Computed values

We ran PBE0 on BaPb₂F₆ [P321] and found that its computed band gap is 5.30 eV.
When K₂CuAlP₂ [Ibam] is calculated with PBE, the computed band gap is 0.87 eV.
We ran HSE06 on Bi2AlI5 [C2/m] and found that its computed band gap is 1.63 eV.
When Mg₂Al₂Se₅ [P-3m1] is calculated with HSE06 with spin-orbit coupling, the computed band gap is 2.00 eV.
When BaYFe₂O₅ [P4/mmm] is calculated with PBE, the computed band gap is 0.00 eV.
When CdAs₂P₂ [P2₁/c] is calculated with r2SCAN, the computed band gap is 0.45 eV.
When monoclinic chromium(III) chloride is calculated with r2SCAN+rVV10, the computed band gap is 2.37 eV. In experiments on it, the optical gap is 3.1 eV (monoclinic layered, optical transmission).
When B2PS [P-3m1] is calculated with DD-r2SCANH, the computed band gap is 1.99 eV.
When SnP₂Se₆ [R3] is calculated with HSE06, the computed band gap is 1.18 eV.
We ran PBE on NaAgO [I4/mmm] and found that its computed band gap is 1.26 eV.
We ran HSE06 on RbLu2F7 [Pmmn] and found that its computed band gap is 9.18 eV.
We ran HSE06 on CaI₂O₈ [P-1] and found that its computed band gap is 3.05 eV.